First-principles data

Formula & Symmetry & System & Theory & Remark & Result & measured \\
\hline
LiRhO$_2$ & #166 & - & PBEsol & doubtful & m$_h$* (harmonic average over directions) 5.800 mₑ & - \\
GaAlSb$_2$ & #115 & - & LDA & - & calculated E$_g$ 0.41 eV & - \\
rutile ZnF$_2$ & #136 & ε$_{biax}$ = +3% in the (001) plane & PBEsol & - & mean atomic volume 12.1 Å³/atom & unstrained ZnF2 (P42/mnm): volume 11.56 Å³/atom (diffraction) \\
Pd & - & under uniaxial strain of +1.2% in the [001] direction & PBEsol & - & mean atomic volume 14.6 Å³/atom & unstrained Pd (Fm-3m): volume 14.75 Å³/atom (diffraction) \\
CaMg2N2 & P-3m1 & -2.4% biaxial strain in the (0001) plane & LDA & - & total energy per atom referenced to zero strain 13.42 meV atom⁻¹; average in-plane stress (σ$_{xx}$ + σ$_{yy}$)/2 (tensile > 0) -7.268 GPa & - \\
cuprite (Cu$_2$O) & - & - & PBEsol & - & calculated lowest direct bandgap 0.550 eV & band gap 2.17 eV (cuprite) \\
CaPt5 & P6/mmm & - & PBEsol & - & phonon contribution to the basal-plane electrical resistivity at room temperature 19.43 μΩ·cm; electron-phonon coupling constant λ 0.339; electron MFP at room temperature 7.909 nm & - \\
cubic NbC & - & under uniaxial strain of +2.4% in the [110] direction & r2SCAN & - & DOS within ~0.2 eV of E$_F$ 0.363 states/eV per atom; mean magnitude of the group velocity on the Fermi surface 8.216 10⁵ m/s; Drude plasma energy ħω_p averaged over directions 7.576 eV; product of resistivity and electron mean free path, averaged over directions 7.218 10⁻¹⁶ Ω m²; total energy per atom referenced to zero strain 9.765 meV atom⁻¹; uniaxial stress (+ tensile, − compressive) 11.46 GPa & - \\
B2 CoAl & Pm-3m & +0.75% uniaxial strain along [110] & r2SCAN & without LO-TO splitting & top zone-centre optical mode 351 cm⁻¹ & - \\
TaNbRu$_2$Sb$_2$ & #115 & - & PBEsol & - & density 10.41 g/cm3; mean NN distance 2.651 Å; avg. distance from Ta to its 4 NNs 2.649 Å; avg. distance from Nb to its 4 NNs 2.654 Å & - \\
RbO$_3$Br & #160 & - & PBEsol & - & B$_0$ 20 GPa & - \\
beta-NiZn & #221 & - & PBEsol & - & density 8.978 g/cm3; mean NN distance 2.461 Å; unit cell dimension a 2.842 Å; average distance from the Zn site to its 8 nearest neighbors 2.461 Å & a = 2.908 Å (β, B2) \\